crystal, symmetry, system, method, remark, result, measured
Ba₄Zn₃F₁₄, P-62m, p-type conduction, HSE06 with spin–orbit coupling, "The holes are so heavy that they may hop rather than move in bands, which the calculation assumes", Seebeck coefficient at 600 K and a carrier concentration of 1e+18 cm⁻³ 930 uV/K; Seebeck coefficient at 600 K and a carrier concentration of 1e+19 cm⁻³ 731 uV/K; Seebeck coefficient at 600 K and a carrier concentration of 1e+20 cm⁻³ 532 uV/K; Seebeck coefficient at 600 K and a carrier concentration of 1e+21 cm⁻³ 330 uV/K, -
Ag₂HgSnS₄, I-42m, -, HSE06 with spin–orbit coupling, -, intrinsic Seebeck coefficient at 600 K with DOS scattering -796 uV/K; intrinsic Seebeck coefficient at 900 K with DOS scattering -521 uV/K, -
AgCO₂, P2₁/c, -, r²SCAN, -, mean atomic volume 12 Å³ per atom, "volume = 12.44 Å³/atom (300 K, diffraction)"
RbBiS₂, R-3m, -, HSE06 with spin–orbit coupling, -, undoped Seebeck coefficient at 900 K -498 uV/K, -
K₂ZnSiSe₄, Fddd, at 300 K, r2SCAN+rVV10, -, a-axis lattice thermal conductivity of a single 100 nm grain 0.97 W/(m·K); grain-interior phonon thermal conductivity parallel to b at 100 nm grain size 0.32 W/(m·K); κ_L along c in a single 100 nm grain 0.36 W/(m·K), -
NbAs, P-6m2, -, r²SCAN, -, highest phonon frequency ω_max 286 cm⁻¹; centroid of the phonon DOS 205 cm⁻¹; Debye temperature from the first moment of the phonon density of states 393 K; maximum phonon gap 0 cm⁻¹; ZPVE 38.1 meV/atom; specific heat capacity at constant volume c_V (T = 298 K) 0.273 kJ/(kg K), "NbAs (Weyl semimetal phase, I41md): Debye temperature = 450 K (single crystal, calorimetric, thermal relaxation calorimetry)"
LiBiF₆, R-3, -, r²SCAN, -, 298 K rms displacement ⟨u_c²⟩^(1/2) of lithium atoms 0.138 Å; rms vibrational amplitude of lithium in a direction perpendicular to c at 298 K 0.144 Å; 298 K rms displacement ⟨u_c²⟩^(1/2) of bismuth atoms 0.099 Å; rms vibrational amplitude of bismuth in a direction perpendicular to c at 298 K 0.106 Å; 298 K rms displacement ⟨u_c²⟩^(1/2) of fluorine atoms 0.140 Å; rms vibrational amplitude of fluorine in a direction perpendicular to c at 298 K 0.139 Å, -
Cu₂HfSeS₂, C2/m, n-type carriers, HSE06 with spin–orbit coupling, -, peak relaxation-time-normalized power factor at 300 K with S at least 100 μV K⁻¹ in absolute value 6.0 ×10¹⁰ W/(m K² s), -
Hf(SeO3)2, R3, at 300 K, r2SCAN+rVV10, -, median mean free path (MFP) of heat-conducting phonons 16 nm; v_median of heat-carrying phonons 2.3 km/s; median lifetime of heat-carrying phonons 7.7 ps, -
CaCu₃Ga₂Ta₂O₁₂, Pn-3, -, r²SCAN, -, F_vib(50 K) 66 meV/atom; F_vib(100 K) 65 meV/atom; F_vib(200 K) 56 meV/atom; F_vib(298 K) 40 meV/atom; F_vib(600 K) -44 meV/atom; F_vib(1000 K) -212 meV/atom, -
HfGeSe, P4/nmm, -, PBEsol with spin–orbit coupling, -, maximum phonon energy 32 meV, -
CaLu₂O₄, Pnma, n-type carriers, r2SCAN with spin–orbit coupling, -, Seebeck coefficient at 600 K and a carrier concentration of 1e+18 cm⁻³ -565 uV/K; Seebeck coefficient at 600 K and a carrier concentration of 1e+19 cm⁻³ -368 uV/K; Seebeck coefficient at 600 K and a carrier concentration of 1e+20 cm⁻³ -181 uV/K; Seebeck coefficient at 600 K and a carrier concentration of 1e+21 cm⁻³ -49 uV/K, -